Task: estimate the SCAN result for ordered PbS0.2Te0.8 (R3m).
Answer: calculated Eg 0.6 eV

Q: What does PET-OMat-S (machine-learned potential) give for CoCuPt (I4mm)?
A: The VRH shear modulus G is 82.41 GPa, the modulus of elasticity (Hill average) is 214.6 GPa, the elastic constant C11 is 321.1 GPa, the elastic constant C12 is 94.90 GPa, the elastic constant C13 is 147.9 GPa and the elastic constant C33 is 213.3 GPa.

Q: What does PBE+U give for CrKO4Sn (Cc)?
A: The ΔHf is -1.9 eV atom⁻¹.

Task: estimate the DFT-PBE result for BaZrS3 (P63/mmc).
Answer: a 6.910 Å, lattice parameter c 6.254 Å, density ρ 4.170 g/cm^3 and average nearest-neighbor distance ⟨dNN⟩ 2.742 Å

Q: What does DFT-PBE give for Nb2Se3 (P21/m) (+2.4% uniaxial strain along [100])?
A: The volume is 21 Å³ per atom.
As measured, unstrained Nb2Se3 (P21/m) has a volume of 20.02 Å³/atom (diffraction).

Q: What does DFT-PBE give for Li3Ti2Zn3 (P4mm) (on the lattice of Li3Mn2Zn3)?
A: The average nearest-neighbor distance ⟨dNN⟩ is 2.665 Å and the average nearest-neighbor distance at the 13-coordinate Ti site is 2.832 Å.

Task: estimate the PBE+D3(BJ) result for ordered TaW0.5Mo0.5Se4 (P3m1) (+1.5% biaxial strain in the (0001) plane).
Answer: a 3.404 Å, lattice parameter c 25.25 Å, density ρ 8.348 g/cm^3, average nearest-neighbor distance ⟨dNN⟩ 2.574 Å, shortest Ta–X distance (X in the first shell) 2.590 Å and longest Ta–X distance (X = first-shell neighbor) 2.593 Å

Task: estimate the PET-MAD-S 1.6+D3(BJ) (machine-learned potential) result for S5Se2Zn7 (I-4m2).
Answer: ΔHf -1.0 eV atom⁻¹

Q: What does rVV10 give for CNTaZr (R3m) (remark: doubtful: it includes the strain energy of another functional's geometry)?
A: The ΔHf is -1.1 eV atom⁻¹.

Task: estimate the PBE+U result for CoF6MgNa (C2).
Answer: magnetic moment per atom 0.1 Bohr magnetons per atom

Q: What does rev-vdW-DF2 give for brucite-type FeH2O2?
A: The volume is 8 Å³ per atom.
As measured, FeH2O2 (Cmcm) has a volume of 7.45 Å³/atom (diffraction).

Task: estimate the DFT-r2SCAN result for orthorhombic ZnSb (Pbca) (-1% uniaxial strain along [100]).
Answer: lowest Γ-point phonon frequency excluding acoustic modes (imaginary reported as negative) 42.06 cm⁻¹

Task: estimate the WC result for spinel Co3O4 (remark: doubtful: it includes the strain energy of another functional's geometry).
Answer: ΔHf -1.1 eV atom⁻¹
Experiment gives it a formation enthalpy of -891 kJ/mol.

Task: estimate the revPBE+U result for EuTe (Fm-3m) (remark: doubtful).
Answer: near-Fermi-level density of states (DOS, window half-width ≈ 0.2 eV) 0.037 states/eV per atom and spin polarization near the Fermi level 99.75 %

Q: What does GFN1-xTB (tight binding) give for B5P3N2 (R3m)?
A: The shear sound speed (polycrystalline) is 7.029 km/s and the elastic Debye temperature θD is 1091 K.

Q: What does DFT (LDA) give for LaYS3 (P3m1) (-0.5% uniaxial strain along [11-20])?
A: The strain energy is 0.049 meV atom⁻¹ and the tension-positive uniaxial stress is -0.133 GPa.

Q: What does BLYP give for ordered HfSn0.5Si0.25Ge0.25O4 (Pmmm)?
A: The electron effective mass m* is 0.36 mₑ.

Task: estimate the DFT-r2SCAN result for As3GaIn3N (Pmm2).
Answer: lowest Γ-point phonon frequency excluding acoustic modes (imaginary reported as negative) -65.79 cm⁻¹

Task: estimate the GFN1-xTB (tight binding) result for SiGe (P-6m2) (at 0.5 GPa).
Answer: volume 23 Å³ per atom

Q: What does optB88-vdW give for N5Nb3Ti2 (C2/m) (+2% uniaxial strain along [100])?
A: The calculated Eg is 0.0 eV.

Task: estimate the DFT-PBEsol result for Co8Si3Ge (Pm) (-3% uniaxial strain along [010]).
Answer: longest Ge–X distance (X = first-shell neighbor) 2.572 Å and average transverse strain 1.052 %

Task: estimate the HSE03 result for Cl8SbTa (P2).
Answer: calculated Eg 2.6 eV

Q: What does DFT-PBE give for CdZnSiTe4 (Ama2) (remark: doubtful)?
A: The hole effective mass (harmonic mean over directions) is 0.292 mₑ.

Task: estimate the DFT-PBE result for ordered Mg0.25Zn0.75S (Pmm2) (remark: without LO-TO splitting).
Answer: top zone-centre optical mode 359 cm⁻¹

Task: estimate the rev-vdW-DF2 result for BN (P-6m2) (started as WC type).
Answer: density ρ 3.488 g/cm^3, average nearest-neighbor distance ⟨dNN⟩ 1.812 Å, a 2.472 Å, lattice parameter c 2.233 Å and minimum distance from B to any other atom 1.812 Å
Experiment gives BN (zincblende, F-43m) a density of 3.45 g/cm³ (298 K).

Q: What does DFT-PBEsol give for Tl2Y2S3O (Pm) (+1% biaxial strain in the (001) plane)?
A: The electron effective mass m* is 0.65 mₑ.

Q: What does SevenNet-0+D3(BJ) (machine-learned potential) give for InGa3Te2Se2 (P3m1) (-2.4% biaxial strain in the (0001) plane)?
A: The lowest Γ-point phonon frequency excluding acoustic modes (imaginary reported as negative) is 14.77 cm⁻¹.

Task: estimate the r²SCAN+SOC result for ordered W0.375Mo0.625N (Pmm2) (Pmm2 order with 56% unlike pairs).
Answer: near-Fermi-level density of states (DOS, window half-width ≈ 0.4 eV) 0.356 states/eV per atom

Q: What does DFT-PBE give for AlAsIn4N4 (Imm2)?
A: The near-Fermi-level density of states (DOS, window half-width ≈ 0.2 eV) is 0.149 states/eV per atom.

Q: What does DFT-PBE give for AuInSn3 (Cc) (+1% biaxial strain in the (100) plane, other dimensions held) (remark: doubtful)?
A: The strain energy is 1.631 meV atom⁻¹.

Q: What does DFT (LDA) give for SbSe4V (P-6m2) (+1% biaxial strain in the (11-20) plane)?
A: The magnetic moment per atom is 0.1 Bohr magnetons per atom.

Task: estimate the DFT-PBE result for PtNiGe (I-4m2) (-0.75% biaxial strain in the (001) plane).
Answer: strain component in the direction normal to (001) 1.152 %